| formula | symmetry | case | functional | result | experimental value |
|---|---|---|---|---|---|
| orthorhombic RuIr3Si8 | #65 | - | GGA-PBEsol | volume 15 Å³/atom | - |
| ZrS2 | P63/mmc | sheet, 4 layers | PBE+D3(BJ) | electron affinity 6.1 eV | - |
| wurtzite HgTe | P63mc | (10-10) surface, 16.0 Å film | HSE03 | calculated band gap 0.6 eV | bulk HgTe (phase not stated): band gap 0.0 eV (zero-gap material) |
| rock-salt ScS | Fm-3m | - | GGA-PBEsol | volume 17 Å³/atom | volume 17.23 Å³/atom (diffraction) |
| rhombohedral Al8P4SbAs3 | #160 | - | GGA-PBE | mean electron effective mass 0.28 m_e | - |
| Be3CdS3Se | R3m | (11-20) surface, 3.6 Å film | GGA-PBEsol | surface energy 0.3 J/m2 | - |
| monoclinic SnSi2O6(001) slab | #15 | film 7.7 angstroms in thickness | DFT-LDA | work function 7.5 eV | - |
| orthorhombic PtGe(001) slab | - | film 12.1 angstroms in thickness | DFT-LDA | mean distance to the nearest neighbour 2.463 Å; distance between the film's outermost nuclei 11.20 Å; shortest distance between two atoms 2.425 Å | - |